Calculated properties

Task: estimate the GW (G0W0 from PBE) result for hexagonal chromium disilicide (-0.75% (0001) biaxial strain).
Answer: computed band gap 0.48 eV
When unstrained CrSi2 (P6222) is measured, the band gap is 0.3 eV (approximate).

Task: estimate the DFT-PBE result for PbSc2ZrO6 in R32.
Answer: computed band gap 2.47 eV

Q: What does DFT-PBE give for TiO2 in P3121?
A: The computed band gap is 3.46 eV.
Experimentally, TiO2 (tetragonal) has a band gap of 3.05 eV.

Q: What does LAK give for delta′-dititanium nitride?
A: The computed band gap is 0.00 eV.

Task: estimate the HSE06@PBE result for Ge3N4 in P31c (-2.25% uniaxial strain along [1-100]).
Answer: computed band gap 3.86 eV

Q: What does DFT-HSE06 give for calcite-type cobalt(II) carbonate ([0001] axis strained uniaxially by +1.5%)?
A: The computed band gap is 4.61 eV.

Q: What does PBE+D3(BJ) give for chalcopyrite MgSiN2 in I-42d?
A: The computed band gap is 3.47 eV.
Experiment gives MgSiN2 (wurtzite-type superstructure, orthorhombic, Pna21) a band gap of 5.6 eV (powder, X-ray absorption and emission spectroscopy).

Q: What does HSE06@PBE give for SiO2 in I4/mmm?
A: The computed band gap is 7.10 eV.
Experiment gives SiO2 (amorphous, fused silica) a band gap of 9.0 eV (298 K).

Task: estimate the r2SCAN0 result for Ba2ScSbO6 in P4/mmm (ordered, space group P4/mmm, 33% unlike pairs).
Answer: computed band gap 2.86 eV
Experiment gives Ba2ScSbO6 (Fm-3m) a band gap of 4.2 eV (powder, diffuse reflectance).

Q: What does rSCAN give for LiInO2 in I41/amd?
A: The computed band gap is 2.54 eV.
In the lab, LiInO2 (I41/amd) shows a band gap of 4.0 eV (tetragonal, powder, UV-vis diffuse reflectance).

Task: estimate the DFT-PBEsol result for SnPbZrNbO6 in Imm2 (+1.5% uniaxial strain along [100]).
Answer: computed band gap 0.00 eV

Q: What does DFT-PBEsol give for HfWCSi in R3m (-3% equibiaxial strain in (0001), other strain components zero)?
A: The computed band gap is 0.00 eV.

Q: What does HSE06@PBE give for CdHgS2 in R3m (-2.4% (0001) biaxial strain)?
A: The computed band gap is 1.02 eV.

Q: What does WC give for Ti4AlN3 MAX phase (-1% (0001) biaxial strain)?
A: The computed band gap is 0.00 eV.
Measurements on unstrained Ti4AlN3 (P63/mmc) find a band gap of 0 eV (a metal, no gap).

Q: What does r2SCAN+SOC give for TiWRu2 in P4/mmm?
A: The computed band gap is 0.00 eV.

Task: estimate the DFT-HSE06 result for zincblende magnesium telluride.
Answer: computed band gap 3.26 eV
When it is measured, the band gap is 3.4 eV (zincblende, direct, low temperature).